- IrMn (P4/mmm), -2.4% biaxial strain in the (001) plane: DFT-LDA volume 11.9 Å3/atom [measured: unstrained IrMn (P4/mmm): volume 13.53 Å³/atom (diffraction)]
- ZrMoN2 (P-3m1), +1% uniaxial strain along [1-100]: MACE-MPA-0 (machine-learned potential) volume 11.4 Å3/atom
- Pb2ZnS2Te (I4mm), at a pressure of 6 GPa: DFT-LDA volume 24.3 Å3/atom
- intermetallic TaVRu2 (P4/mmm), -2.25% (001) biaxial strain: r2SCAN meta-GGA volume 14.3 Å3/atom
- intermetallic Au2Ag3Pd3 (P4mm): PET-MAD-S 1.6 (machine-learned potential) volume 16.5 Å3/atom
- hexagonal manganese monotelluride, under uniaxial strain of -1% in the [1-100] direction: MACE-MPA-0 (machine-learned potential) volume 23.9 Å3/atom [measured: unstrained MnTe (P63/mmc): volume 25.20 Å³/atom (diffraction)]
- lithium aluminium chloride (P-4m2): PBE+D3(BJ) volume 19.6 Å3/atom [measured: LiAlCl4 (P21/c): volume 24.63 Å³/atom (diffraction)]
- ZnO (R3m): DFT (PBEsol) volume 11.8 Å3/atom [measured: ZnO (P63mc): volume 11.90 Å³/atom (293 K, diffraction)]
- RuBi2 (Pnnm): DFT (PBEsol) volume 23.5 Å3/atom
- SnHgSeTe (Pm): r2SCAN meta-GGA volume 28.4 Å3/atom
- Ga3PSb2 (Imm2): DFT (PBEsol) volume 25.4 Å3/atom
- SnGeSb4S8 (Cm): SevenNet-0 (machine-learned potential) volume 27.4 Å3/atom
- Ga3P2Sb (P3m1): PET-MAD-S 1.6 (machine-learned potential) volume 22.9 Å3/atom
- HP3-silicon(IV) sulfide, under uniaxial strain of -3% in the [100] direction: DFT (PBE) volume 22.5 Å3/atom [measured: unstrained SiS2 (I-42d): volume 21.34 Å³/atom (diffraction)]
- Co6SnGeSi (P-6): DFT (PBE) volume 12.8 Å3/atom
- TaAs (I41md): DFT (PBEsol) volume 17.1 Å3/atom
- CaLa2BiO6 (calcium lanthanum bismuth oxide) (R-3): DFT (PBE) volume 17.3 Å3/atom
- ZnHg3Se4 (zinc mercury selenide) (P-43m): PET-OMat-S (machine-learned potential) volume 28.9 Å3/atom
- AuCrTe2 (P-3m1), -1% biaxial strain in the (11-20) plane: DFT (PBE) volume 23.7 Å3/atom
- Ru2Ni2GeSi3 (Pm): DFT (PBEsol) volume 12.9 Å3/atom
- Sb2S2Te (I4/mmm), at a pressure of 1 GPa: PBE+D3 volume 25.5 Å3/atom
- TiGe (titanium germanide) (F-43m): r2SCAN meta-GGA volume 24.7 Å3/atom
- BaSiSb2 (P3m1): DFT (PBEsol) volume 34.0 Å3/atom
- GeSb2SeTe3 (Imm2): DFT (PBEsol) volume 30.1 Å3/atom
- Li6CS (P-6m2), +3% (0001) biaxial strain: MACE-MPA-0 (machine-learned potential) volume 12.7 Å3/atom
- intermetallic TlPb2 (P6/mmm): MACE-MPA-0 (machine-learned potential) volume 32.1 Å3/atom
- GaAl3O6 (R3), -1.5% biaxial strain in the (11-20) plane: PET-MAD-S 1.6 (machine-learned potential) volume 8.6 Å3/atom
- In2Ga3Al3N8 (indium gallium aluminum nitride) (Pm), +1% (100) biaxial strain: PET-OMAD-S (machine-learned potential) volume 12.1 Å3/atom
- Cu2Zn3O5 (R3m): DFT-LDA (remark: doubtful) volume 11.2 Å3/atom
- Sn3Si5 (tin silicide) (R3m), -2% (0001) biaxial strain: DFT (PBE) volume 25.2 Å3/atom
- intermetallic MgFePd (Imma): DFT (PBE) volume 15.9 Å3/atom
- MoReS4 (molybdenum rhenium sulfide) (R3m), at a pressure of 3 GPa: vdW-DF-cx volume 16.5 Å3/atom